{"formula": "BeMg₃Te₄", "sg": "I4̄2m, #121", "xc": "TASK", "hole effective mass mh* harmonically averaged over directions [m_0]": 0.489}
{"formula": "ordered HgS₀.₇₅Se₀.₂₅", "sg": "Pmn2₁, #31", "xc": "LDA", "remark": "doubtful: it includes the strain energy of another functional's geometry", "ΔHf [eV atom⁻¹]": -0.22}
{"formula": "CaCs₂F₂H₂", "sg": "I4/mmm, #139", "case": "1 GPa", "xc": "optB88-vdW", "cell volume per atom [Å³ per atom]": 21.7}
{"formula": "beta-gallium(III) nitride", "case": "+1.2% isotropic strain within the (110) plane", "xc": "PBEsol+D3(BJ)", "static relative permittivity": 10.6, "experiment": "unstrained GaN (zincblende, F-43m): static permittivity = 9.4 (300 K)"}
{"formula": "Br₄Cs₃Fr₃H₂", "sg": "C2/m, #12", "xc": "PET-MAD-S 1.6 (machine-learned potential)", "compression modulus [GPa]": 9}
{"formula": "Ca4BiTe2Br", "sg": "I4/mmm", "case": "at 2 GPa", "xc": "HSE", "a-axis length [angstrom]": 6.247, "length of lattice vector c [angstrom]": 12.61, "density ρ [g/cm3]": 4.753, "mean nearest-neighbour distance [angstrom]": 3.105, "shortest Br nearest-neighbour distance [angstrom]": 3.123, "maximum first-shell bond length around bromine [angstrom]": 3.233}
{"formula": "bismuth sulfide bromide", "sg": "P6₃mc, #186", "xc": "r2SCAN50", "calculated band gap [eV]": 4.32, "experiment": "BiSBr (Pnma): optical gap = 1.96 eV (optical absorption)"}
{"formula": "GaP₂SrTl", "sg": "C2/m, #12", "xc": "r²SCAN", "ΔHf [eV atom⁻¹]": -0.64}
{"formula": "Ag₃CaInSr", "sg": "Cm, #8", "xc": "r²SCAN", "a-axis length [angstrom]": 10.99, "b lattice parameter [angstrom]": 4.898, "length of lattice vector c [angstrom]": 7.665, "density ρ [g/cm3]": 6.191, "mean nearest-neighbour distance [angstrom]": 2.959, "mean interatomic distance between strontium and its 16 nearest neighbouring atoms [angstrom]": 3.565}
{"formula": "Pb₃S₄Sn", "sg": "R3̄m, #166", "case": "biaxially strained by +2.4% in the (0001) plane, cell otherwise fixed", "xc": "r²SCAN", "remark": "without LO-TO splitting", "highest phonon wavenumber at q = 0 (without LO–TO splitting) [1/cm]": 223}
{"formula": "Al₃Pt", "sg": "Pm3̄m, #221", "xc": "MS-B86bl", "near-Fermi-level density of states (DOS, window half-width ≈ 0.2 eV) [states/eV per atom]": 0.435, "avg. Fermi velocity vF [10⁵ m/s]": 6.802}
{"formula": "ordered In₀.₂₅Ga₀.₅Al₀.₂₅Sb", "sg": "Amm2, #38", "xc": "r²SCAN", "a-axis length [angstrom]": 4.420, "b lattice parameter [angstrom]": 8.835, "length of lattice vector c [angstrom]": 12.51, "density ρ [g/cm3]": 5.222, "mean nearest-neighbour distance [angstrom]": 2.682, "mean interatomic distance between antimony and its 4 nearest neighbouring atoms [angstrom]": 2.708}
{"formula": "N₃TaV₂", "sg": "P4/mmm, #123", "case": "at the lattice parameters of TaNb₂N₃", "xc": "r²SCAN", "near-Fermi-level density of states (DOS, window half-width ≈ 0.2 eV) [states/eV per atom]": 0.500, "spin polarization P close to the Fermi level [%]": 20.49, "largest on-site spin moment [μ_B]": 1.097}
{"formula": "zinc blende boron nitride", "case": "uniaxial [111] strain of +3.6%", "xc": "GGA-PBEsol", "cell volume per atom [Å³ per atom]": 6.0, "experiment": "unstrained BN (F-43m): volume = 5.91 Å³/atom (diffraction)"}
{"formula": "CaLa2PtO", "sg": "P4/mmm", "xc": "r²SCAN", "density ρ [g/cm3]": 7.660, "mean nearest-neighbour distance [angstrom]": 2.584, "a-axis length [angstrom]": 5.056, "length of lattice vector c [angstrom]": 4.487, "average distance from the Pt site to its 12 nearest neighbors [angstrom]": 3.445}
{"formula": "CuMgPdZn", "sg": "F4̄3m, #216", "xc": "r²SCAN", "density ρ [g/cm3]": 7.578, "mean nearest-neighbour distance [angstrom]": 2.644, "a-axis length [angstrom]": 6.106, "average distance from the Cu site to its 8 nearest neighbors [angstrom]": 2.644}